Simulation summary

Cd3BeSeTe3 [R3m, No. 160] by r2SCAN (remark: without LO-TO splitting) → highest optical phonon frequency at Γ 483 cm⁻¹
CaSb2TiO6 [R3, No. 146] by PBEsol (remark: without LO-TO splitting) → highest optical phonon frequency at Γ 675 cm⁻¹
ZrHfCa2SbP3 [Pm, No. 6], (001) plane strained biaxially by +1% by PBEsol (remark: without LO-TO splitting) → highest optical phonon frequency at Γ 313 cm⁻¹
Ag-Cu compound Ag5Cu [P4/mmm, No. 123] by EAM (force field) (remark: without LO-TO splitting) → highest optical phonon frequency at Γ 192 cm⁻¹
Sr-Mg-Ag-Bi compound SrMgAgBi [F-43m, No. 216] by LDA (remark: without LO-TO splitting) → highest optical phonon frequency at Γ 148 cm⁻¹
NbRuGe [P-6m2] by HSE12s (remark: without LO-TO splitting) → highest optical phonon frequency at Γ 276 cm⁻¹
HfSn2Se6 (hafnium tin selenide) [R-3, No. 148], uniaxial [11-20] strain of +3.6%, laterally clamped by rVV10 (remark: without LO-TO splitting) → highest optical phonon frequency at Γ 200 cm⁻¹
Cs4H2ClBr [P2/m, No. 10], external pressure of 6 GPa by WC (remark: without LO-TO splitting) → highest optical phonon frequency at Γ 855 cm⁻¹
BaSrLa4Zn2O10 [I422] by r²SCAN+D3(BJ)-ATM (remark: without LO-TO splitting) → highest optical phonon frequency at Γ 639 cm⁻¹
Bi2Se2IBr [Pm, No. 6], uniaxial [001] strain of +1.6% by MACE-MPA-0+D3(BJ) (machine-learned potential) (remark: without LO-TO splitting) → highest optical phonon frequency at Γ 175 cm⁻¹
Cs2RuBr6 (cesium ruthenium bromide) [Fm-3m, No. 225] by PBEsol (remark: without LO-TO splitting) → highest optical phonon frequency at Γ 240 cm⁻¹
SrHOI [P63mc, No. 186], (0001) plane strained biaxially by -3% by r2SCAN (remark: without LO-TO splitting) → highest optical phonon frequency at Γ 3712 cm⁻¹
In4AlAs3Sb2 [R3m], +0.75% biaxial strain in the (0001) plane by MACE-MPA-0 (machine-learned potential) (remark: without LO-TO splitting) → highest optical phonon frequency at Γ 270 cm⁻¹
MgLuNi2P2 (magnesium lutetium nickel phosphide) [P-3m1, No. 164] by SevenNet-l3i5 (machine-learned potential) (remark: without LO-TO splitting) → highest optical phonon frequency at Γ 370 cm⁻¹
BaGaAs (barium gallium arsenide) [P3m1, No. 156] by LDA (remark: without LO-TO splitting) → highest optical phonon frequency at Γ 181 cm⁻¹
Cu4ZrTe4 (copper zirconium telluride) [I-42m, No. 121] by r2SCAN (remark: without LO-TO splitting) → highest optical phonon frequency at Γ 250 cm⁻¹
Rh-Ir compound RhIr7 [Fm-3m, No. 225] by BEEF-vdW (remark: without LO-TO splitting) → highest optical phonon frequency at Γ 210 cm⁻¹
HfTaW2Si2 [Fmm2] by PBEsol (remark: without LO-TO splitting) → highest optical phonon frequency at Γ 452 cm⁻¹
GeCu2O4 [C2/c, No. 15], uniaxial [100] strain of +2.4%, laterally clamped by HSE06 (remark: without LO-TO splitting) → highest optical phonon frequency at Γ 792 cm⁻¹
BiGaO3 (bismuth gallium oxide) [Cm, No. 8], external pressure of 12 GPa by r²SCAN+D3(BJ)-ATM (remark: without LO-TO splitting) → highest optical phonon frequency at Γ 713 cm⁻¹
Ta-Nb-Au compound Ta2NbAu [P4/mmm, No. 123] by LDA (remark: without LO-TO splitting) → highest optical phonon frequency at Γ 241 cm⁻¹
Si3Ge2Sn [I-4m2] by PBEsol (remark: without LO-TO splitting) → highest optical phonon frequency at Γ 449 cm⁻¹
CaF2-type platinum dialuminide, uniaxial [001] strain of -1.2% by r2SCAN (remark: without LO-TO splitting) → highest optical phonon frequency at Γ 309 cm⁻¹
AlCrO2Cl2 [Pmm2] by rVV10 (remark: without LO-TO splitting) → highest optical phonon frequency at Γ 669 cm⁻¹
Pd-Fe-Cu compound Pd3FeCu2 [P4/mmm, No. 123] by r2SCAN (remark: without LO-TO splitting) → highest optical phonon frequency at Γ 229 cm⁻¹
Sc3Se2S2 [C2/m, No. 12], (001) plane strained biaxially by +2% by MACE-MPA-0 (machine-learned potential) (remark: without LO-TO splitting) → highest optical phonon frequency at Γ 264 cm⁻¹
Ag2KSbCl6 [R-3, No. 148] by r2SCAN (remark: without LO-TO splitting) → highest optical phonon frequency at Γ 246 cm⁻¹
CIN [R3m, No. 160], external pressure of 3 GPa by r²SCAN+D3(BJ) (remark: without LO-TO splitting) → highest optical phonon frequency at Γ 2224 cm⁻¹; vs expt.: CIN (R3m) at ambient pressure: highest zone-centre phonon = 2172 cm⁻¹ (78 K, Raman)
Ti-Cd-Cu compound Ti6Cd2Cu [Fmmm, No. 69], uniaxial [010] strain of +2.25% by PET-MAD-S 1.6 (machine-learned potential) (remark: without LO-TO splitting) → highest optical phonon frequency at Γ 269 cm⁻¹
Zn6STe5 [C222, No. 21] by Stillinger-Weber (force field) (remark: without LO-TO splitting) → highest optical phonon frequency at Γ 407 cm⁻¹
Ti-Co-Cu compound Ti4CoCu3 [P4mm, No. 99] by PBEsol (remark: without LO-TO splitting) → highest optical phonon frequency at Γ 302 cm⁻¹
MgPtIn [F-43m] by SOGGA (remark: without LO-TO splitting) → highest optical phonon frequency at Γ 239 cm⁻¹